First-principles data

Q: What does HSE06@PBE give for t-BaSnF4 (under uniaxial strain of +3% in the [110] direction, other dimensions fixed)?
A: The theoretical minimum direct band gap is 4.366 eV.

Task: estimate the PBEsol result for InSc3O6 in No. 8 (biaxially strained by +3.6% in the (010) plane, cell otherwise fixed).
Answer: theoretical minimum direct band gap 3.142 eV

Q: What does PBE0@PBE give for β-Ge3N4 in P63/m (+1% biaxial strain in the (0001) plane)?
A: The theoretical minimum direct band gap is 3.635 eV.

Q: What does LDA give for defect chalcopyrite ZnGa2S4 in No. 82?
A: The theoretical minimum direct band gap is 2.260 eV.

Q: What does PBE0@PBE give for BiAlO3 in R3m (+3% biaxial strain in the (0001) plane, other dimensions held)?
A: The theoretical minimum direct band gap is 4.923 eV.

Task: estimate the GFN1-xTB (tight binding) result for ordered Ge0.9Si0.1 in No. 44 (remark: doubtful: the gap is so narrow that the bands may be crossed or inverted).
Answer: theoretical minimum direct band gap 0.091 eV

Task: estimate the HSE06@PBE result for Li2Na3Ag3Se4 in No. 8.
Answer: theoretical minimum direct band gap 1.080 eV

Q: What does revPBE give for TiGe in No. 216?
A: The theoretical minimum direct band gap is 0.270 eV.

Task: estimate the HSE06 result for LaYAl2O6 in R32.
Answer: theoretical minimum direct band gap 6.237 eV

Q: What does HSE06@PBE give for SnHf3O8 in No. 156?
A: The theoretical minimum direct band gap is 5.628 eV.

Q: What does LDA give for GeSiS2Se2 in No. 5 (under uniaxial strain of +1% in the [001] direction, other dimensions fixed)?
A: The theoretical minimum direct band gap is 1.643 eV.

Q: What does HSE06@PBE give for YGa2AlN4 in No. 6 (-0.8% [100] uniaxial strain)?
A: The theoretical minimum direct band gap is 2.983 eV.

When LaNbO4 (monoclinic fergusonite, C2/c) is measured, the band gap is 4.35 eV (powder, UV-vis diffuse reflectance).
Task: estimate the PBEsol result for LaNbO4 in No. 115.
Answer: theoretical minimum direct band gap 2.048 eV

Q: What does PBEsol give for PbTiO3 in No. 160 (with the lattice vectors of BaTiO3)?
A: The theoretical minimum direct band gap is 2.427 eV.

Task: estimate the r2SCAN+SOC result for GaB2N3 in No. 42.
Answer: theoretical minimum direct band gap 4.164 eV

In the lab, AlN (P63mc) shows a band gap of 6.23 eV (wurtzite).
Task: estimate the PBEsol0 result for wurtzite AlN in No. 186.
Answer: theoretical minimum direct band gap 6.340 eV

Q: What does HSE06 give for BiSbSTe2 in R3m?
A: The theoretical minimum direct band gap is 0.825 eV.

Task: estimate the PBE result for K2AgGaCl6 in No. 225 (biaxially strained by -1.5% in the (111) plane, cell otherwise fixed).
Answer: theoretical minimum direct band gap 0.707 eV

Task: estimate the HSE06@PBE result for PbGeC2 in No. 115 (-2% [110] uniaxial strain).
Answer: theoretical minimum direct band gap 1.097 eV

Q: What does PBE give for ordered Mg0.5Cd0.5Te in No. 160 ((0001)-plane biaxial strain: -1%)?
A: The theoretical minimum direct band gap is 1.403 eV.

Q: What does AM05 give for MgSb2TiS6 in R3?
A: The theoretical minimum direct band gap is 0.799 eV.

Q: What does HSE06@PBE give for ordered Sn0.5Si0.5O2 in No. 47 (at p = 5 GPa)?
A: The theoretical minimum direct band gap is 3.565 eV.

Q: What does LDA give for SnGeSiN4 in No. 11 ((001)-plane biaxial strain: -1%)?
A: The theoretical minimum direct band gap is 1.939 eV.

Task: estimate the HSE06@PBE result for Ge2Si3 in C2/m.
Answer: theoretical minimum direct band gap 1.345 eV

Task: estimate the HSE06@PBE result for Be2YN2Cl in No. 187 ((0001)-plane biaxial strain: +1.6%).
Answer: theoretical minimum direct band gap 3.164 eV

Q: What does HSE06@PBE give for Cs2LiSbI6 in Fm-3m (-1.5% biaxial strain in the (001) plane)?
A: The theoretical minimum direct band gap is 2.852 eV.

Task: estimate the r2SCAN+D4 result for CsO3Cl in No. 160.
Answer: theoretical minimum direct band gap 5.767 eV

Task: estimate the r²SCAN result for BaCaHf2O6 in No. 225 (with the lattice vectors of BaCaTi2O6).
Answer: theoretical minimum direct band gap 4.339 eV

Task: estimate the GW (G0W0 from PBE) result for KNaSbNbO6 in No. 216 ((110)-plane biaxial strain: -1.5%).
Answer: theoretical minimum direct band gap 4.096 eV

Task: estimate the LDA result for ordered SnS1.5Se0.5 in No. 156 ((0001)-plane biaxial strain: +1%).
Answer: theoretical minimum direct band gap 0.891 eV

Q: What does HSE06 give for Y2Se2Te in No. 119?
A: The theoretical minimum direct band gap is 1.216 eV.

Task: estimate the r²SCAN result for Ca6SnGeO2 in P4/mmm (remark: doubtful: the gap is so narrow that the bands may be crossed or inverted).
Answer: theoretical minimum direct band gap 0.128 eV